Simulation summary

When LiCdPTe4 (I-4, no. 82) (-2.4% axial strain in the [110] direction) is calculated with HSE12 (remark: without LO-TO splitting), the highest-frequency Γ mode without LO–TO splitting is 383 cm⁻¹. When TiCoCu (Cmcm) is calculated with DFT (PBEsol) (remark: without LO-TO splitting), the highest-frequency Γ mode without LO–TO splitting is 308 cm⁻¹. We ran MACE-MPA-0 (machine-learned potential) on HfMo2Si2C5 (P3m1, no. 156) (remark: without LO-TO splitting) and found that its highest-frequency Γ mode without LO–TO splitting is 669 cm⁻¹. We ran DFT (r2SCAN) on Na2Ga2O2SSe (Pm) (-1% biaxial strain in the (001) plane) (remark: without LO-TO splitting) and found that its highest-frequency Γ mode without LO–TO splitting is 716 cm⁻¹. We ran PET-OMat-S (machine-learned potential) on Pd4CuGaP (P4/mmm, no. 123) (remark: without LO-TO splitting) and found that its highest-frequency Γ mode without LO–TO splitting is 317 cm⁻¹. When Ba4Mg2PtAuSn4 (Imm2, no. 44) is calculated with PET-OMat-S (machine-learned potential) (remark: without LO-TO splitting), the highest-frequency Γ mode without LO–TO splitting is 259 cm⁻¹. We ran PET-OMat-S (machine-learned potential) on 1T-PtTe2 (+1% axial strain in the [11-20] direction) (remark: without LO-TO splitting) and found that its highest-frequency Γ mode without LO–TO splitting is 170 cm⁻¹. When ZrHf2SSe5 (P3m1, no. 156) (under 1.5 GPa pressure) is calculated with r²SCAN+rVV10 (remark: without LO-TO splitting), the highest-frequency Γ mode without LO–TO splitting is 326 cm⁻¹. When TiCr2Mn (F-43m, no. 216) is calculated with hybrid DFT (HSE06) (remark: without LO-TO splitting), the highest-frequency Γ mode without LO–TO splitting is 343 cm⁻¹. When SrAuBi (P63/mmc, no. 194) is calculated with DFT (PBEsol) (remark: without LO-TO splitting), the highest-frequency Γ mode without LO–TO splitting is 129 cm⁻¹. We ran SevenNet-l3i5 (machine-learned potential) on MgCrTeO6 (P312, no. 149) (remark: without LO-TO splitting) and found that its highest-frequency Γ mode without LO–TO splitting is 620 cm⁻¹. When Zr3NiO (Cmcm) (+1.5% biaxial strain in the (010) plane) is calculated with hybrid DFT (HSE06) (remark: without LO-TO splitting), the highest-frequency Γ mode without LO–TO splitting is 419 cm⁻¹. When K2CaSn2S4 (C2/m, no. 12) is calculated with DFT (r2SCAN) (remark: without LO-TO splitting), the highest-frequency Γ mode without LO–TO splitting is 316 cm⁻¹. When chalcopyrite CuAlSe2 is calculated with DFT (r2SCAN) (remark: without LO-TO splitting), the highest-frequency Γ mode without LO–TO splitting is 367 cm⁻¹. When CdS (P63mc, no. 186) is calculated with DFT (PBEsol) (remark: without LO-TO splitting), the highest-frequency Γ mode without LO–TO splitting is 296 cm⁻¹. Experiment gives CdS (F-43m) a highest zone-centre phonon of 246 cm⁻¹ (film, 4.1 nm, 100 K, in situ resonant Raman). We ran hybrid DFT (HSE06) on NaMoTl2F6 (Fm-3m, no. 225) (remark: without LO-TO splitting) and found that its highest-frequency Γ mode without LO–TO splitting is 525 cm⁻¹.